First-principles data

At the DFT (r2SCAN) level, trigonal Ti3ZrC2Se2 in #156 shows a crystal density of 6.081 g/cc, a mean nearest-neighbour distance of 2.319 Å, a cell length a of 3.326 Å, a c-axis lattice parameter of 11.88 Å and a Zr-site bond length averaged over the 3 nearest neighbours of 2.302 Å.
At the DFT (PBEsol) level, rhombohedral Ti2SnSrO6 in #146 (cell parameters taken from SrSnHf2O6) shows a θD from elastic constants of 296.7 K.
Measurements on SiO2 (P42/mnm) find an optical gap of 8.75 eV (single crystal, 290 K, optical absorption threshold). At the HSE06@PBE level, beta-quartz silica shows a calculated direct gap Eg,dir of 7.726 eV.
According to DFT (PBEsol), trigonal Al4Ga3InN8 in #156 (+1.5% strain applied along the [0001] axis) has an atomic volume of 11.5 A^3/atom.
At the DFT (PBEsol) level, trigonal Al5Ag4Ni in #156 (-3% (0001) biaxial strain) shows an atomic volume of 15.0 A^3/atom.
At the DFT (PBEsol) level, tetragonal Al4Si2SeS in #121 shows an energy per atom referenced to the I-4 atomic arrangement of 18.11 meV atom⁻¹.
According to MEAM (force field), MnCoNi14 in Amm2 (-1.2% uniaxial strain along [010]) has a strain energy of 1.282 meV atom⁻¹ and an axial stress under uniaxial loading (tensile positive) of -3.172 GPa.
According to hybrid DFT (HSE06), monoclinic VTaZnO6 in #8 has a calculated band-gap energy of 3.91 eV.
According to DFT (PBEsol), trigonal Be4Cd2Se3Te3 in #156 has a directionally averaged hole effective mass (harmonic mean) of 0.341 m0, a Voigt–Reuss–Hill shear modulus of 27.65 GPa, a Young's modulus (Voigt–Reuss–Hill average) of 71.41 GPa, a second-order elastic constant C11 of 91.57 GPa and a second-order elastic constant C12 of 34.55 GPa.
According to DFT (LDA), trigonal GeSi4C in #156 has a near-Fermi-level density of states (DOS, window half-width ≈ 0.4 eV) of 0.286 states/eV per atom.
At the PET-OMat-S (machine-learned potential) level, orthorhombic AlInPAs in #25 (-1.5% strain applied along the [001] axis) shows a strain energy of 1.064 meV atom⁻¹ and an axial stress under uniaxial loading (tensile positive) of -0.888 GPa.
At the mBEEF level, monoclinic CrPdSe4 in #10 (ferromagnetic (010) planes stacked antiferromagnetically) shows a total magnetic moment per atom of 0.00 μB/atom.